As measured, FePt3 (Pm-3m) has an ordered moment of 3.3 μB (for Fe, neutron diffraction). DFT-PBE gives L12 FePt3 [Pm-3m, no. 221] (remark: not the ground state) a density of states within about 0.2 eV of the Fermi level of 1.098 states/eV per atom, a mean Fermi velocity of 3.106 10⁵ m/s, a spin polarisation near the Fermi level of -35.45 % and a largest spin moment on one atom of 3.205 μB.